Computed values

## ThFe2GaC (space group No. 63)
DFT (r2SCAN) results
bulk modulus: 139 GPa

## NaCaSb (space group P4/nmm)
DFT (r2SCAN) results
bulk modulus: 34 GPa

## caesium sulphide (space group No. 225)
DFT (r2SCAN) results
bulk modulus: 15 GPa
expt.: Cs2S (Pnma): bulk modulus = 6.7 GPa

## MnFe4SiB2 (space group I4/mcm)
DFT (r2SCAN) results
bulk modulus: 206 GPa

## CaMg2Ga2N4 (space group Cm)
DFT (r2SCAN) results
bulk modulus: 130 GPa

## BaCaTiF7 (space group No. 14)
r2SCAN+U results
bulk modulus: 53 GPa

## NiMnIn2O6 (space group P21/c)
r2SCAN+U results
bulk modulus: 194 GPa

## Li6Mn2O5F3 (space group C2/m)
r2SCAN+U results
bulk modulus: 109 GPa

## zirconium titanate (space group No. 65)
DFT (r2SCAN) results
bulk modulus: 225 GPa
expt.: ZrTiO4 (columbite-type (alpha-PbO2), disordered cations, Pbcn): bulk modulus = 144 GPa (ceramic, 300 K, high-pressure x-ray diffraction)

## WMn2B2 (space group No. 38)
DFT (r2SCAN) results
bulk modulus: 226 GPa

## Fe3Sn6Ge (space group C2/m)
DFT (r2SCAN) results
bulk modulus: 53 GPa

## ReIr (space group No. 51)
DFT (r2SCAN) results
bulk modulus: 402 GPa

## NbV2O7 (space group No. 205)
DFT (r2SCAN) results
bulk modulus: 85 GPa

## InAl3S6 (space group No. 144)
DFT (r2SCAN) results
bulk modulus: 35 GPa

## Ti2TaCN2 (space group No. 71)
DFT (r2SCAN) results
bulk modulus: 300 GPa

## ScPt3Al (space group No. 65)
DFT (r2SCAN) results
bulk modulus: 196 GPa

## Co2RuIr (space group No. 119)
DFT (r2SCAN) results
bulk modulus: 221 GPa

## CsCl-type TiCo, no spin
DFT (r2SCAN) results
bulk modulus: 195 GPa
expt.: TiCo (Pm-3m): bulk modulus = 154 GPa

## Nb3Fe8Zn (space group R3m)
DFT (r2SCAN) results
bulk modulus: 172 GPa

## Zr4O (space group No. 64)
DFT (r2SCAN) results
bulk modulus: 124 GPa

## Al3OF7 (space group No. 5)
DFT (r2SCAN) results
bulk modulus: 122 GPa

## Bi3SbPo2Te4 (space group No. 166)
r2SCAN+rVV10 results
bulk modulus: 30 GPa

## LiMgCr6GaC3 (space group P312)
DFT (r2SCAN) results
bulk modulus: 106 GPa

## LiPd7 (space group No. 225)
DFT (r2SCAN) results
bulk modulus: 161 GPa

## LiMg2BiTe (space group No. 160)
r2SCAN+rVV10 results
bulk modulus: 36 GPa

## mullite-type Bi2Fe4O9
DFT (r2SCAN) results
bulk modulus: 89 GPa
expt.: bulk modulus = 74 GPa (X-ray diffraction in a diamond anvil cell)

## Ti2Co2NiCuIn2 (space group P-4m2)
DFT (r2SCAN) results
bulk modulus: 149 GPa

## YHg2 (space group P6/mmm)
DFT (r2SCAN) results
bulk modulus: 74 GPa

## BiCd2Mn2InTe4 (space group No. 44)
r2SCAN+rVV10 results
bulk modulus: 41 GPa

## Mg13Cd2Zn3Ni3O21 (space group No. 8)
r2SCAN+U results
bulk modulus: 173 GPa

## Ba3P4 (space group No. 43)
DFT (r2SCAN) results
bulk modulus: 37 GPa

## Li4Ni3Mn3Nb2O16 (space group P1)
r2SCAN+U results
bulk modulus: 120 GPa